{"compound": "Ba2TiSnO6", "space_group": "P4/mmm", "method": "DFT (PBEsol)", "atomic volume [Å³ per atom]": 13.3}
{"compound": "silica", "space_group": "P6_222", "system": "(10-10)-plane biaxial strain: -1.5%", "method": "MACE-MPA-0 (machine-learned potential)", "atomic volume [Å³ per atom]": 13.8, "measured": "unstrained SiO2 (P6222): volume 13.23 Å³/atom (diffraction)"}
{"compound": "Ti4NbN5", "space_group": "R-3m", "system": "uniaxially strained by -1.6% along [0001]", "method": "GFN1-xTB (tight binding)", "atomic volume [Å³ per atom]": 8.5}
{"compound": "L10 PdAu", "method": "SevenNet-l3i5 (machine-learned potential)", "atomic volume [Å³ per atom]": 16.7}
{"compound": "In2PAs", "space_group": "P-4m2", "method": "DFT (PBEsol)", "atomic volume [Å³ per atom]": 26.7}
{"compound": "RhAl3", "space_group": "P4/mmm", "method": "DFT (PBE)", "atomic volume [Å³ per atom]": 15.3}
{"compound": "B19 WIr", "space_group": "Pmma", "method": "DFT-LDA", "atomic volume [Å³ per atom]": 14.5, "measured": "volume 14.78 Å³/atom (diffraction)"}
{"compound": "silver(II) oxide", "space_group": "P4_2/mmc", "method": "DFT-LDA", "atomic volume [Å³ per atom]": 13.9, "measured": "AgO (C2/c): volume 13.33 Å³/atom (diffraction)"}
{"compound": "strontium bromide", "space_group": "P4_2/mnm", "method": "rev-vdW-DF2", "atomic volume [Å³ per atom]": 38.8, "measured": "SrBr2 (P4/n): volume 32.22 Å³/atom (diffraction)"}
{"compound": "GeBiSb3Te7", "space_group": "P3m1", "method": "rVV10", "atomic volume [Å³ per atom]": 33.5}
{"compound": "PbCdSSe", "space_group": "R3m", "method": "DFT (PBEsol)", "atomic volume [Å³ per atom]": 23.9}
{"compound": "HfSnSi2O8", "space_group": "I-4m2", "system": "uniaxially strained by -1% along [001]", "method": "MACE-MPA-0 (machine-learned potential)", "atomic volume [Å³ per atom]": 11.0}
{"compound": "CdZnSn2O6", "space_group": "R3", "system": "(10-10)-plane biaxial strain: -1.5%", "method": "DFT-LDA", "atomic volume [Å³ per atom]": 11.6}
{"compound": "Ag2CuSn", "space_group": "P3m1", "system": "P = 7.5 GPa", "method": "DFT (PBEsol)", "atomic volume [Å³ per atom]": 16.4}
{"compound": "Sn2GeSe3", "space_group": "P-3m1", "system": "(0001)-plane biaxial strain: -1.5%", "method": "MACE-MPA-0 (machine-learned potential)", "atomic volume [Å³ per atom]": 25.6}
{"compound": "TaSbO5", "space_group": "Pmma", "method": "DFT (PBE)", "atomic volume [Å³ per atom]": 14.5}
{"compound": "SnSi4C5", "space_group": "I-4", "method": "DFT (PBEsol)", "atomic volume [Å³ per atom]": 11.3}
{"compound": "Sr3O2S", "space_group": "P-3m1", "method": "MACE-MPA-0+D3(BJ) (machine-learned potential)", "atomic volume [Å³ per atom]": 20.1}
{"compound": "Mg2AsI", "space_group": "P3m1", "system": "(10-10)-plane biaxial strain: -1.5%", "method": "PET-OMat-S (machine-learned potential)", "atomic volume [Å³ per atom]": 26.7}
{"compound": "La2PdCoSi4", "space_group": "Amm2", "system": "at 4 GPa", "method": "DFT (PBEsol)", "atomic volume [Å³ per atom]": 17.7}
{"compound": "In3P2As", "space_group": "Imm2", "method": "PBE+D4", "atomic volume [Å³ per atom]": 26.7}
{"compound": "strontium aluminum niobate", "space_group": "P4/mmm", "method": "DFT (PBEsol)", "atomic volume [Å³ per atom]": 11.9}
{"compound": "beta-silver telluride", "space_group": "P2_1/c", "method": "DFT (PBEsol)", "atomic volume [Å³ per atom]": 21.8, "measured": "volume 22.61 Å³/atom (diffraction)"}
{"compound": "Li2FeCrF7", "space_group": "Imm2", "method": "PBE+U", "atomic volume [Å³ per atom]": 12.8}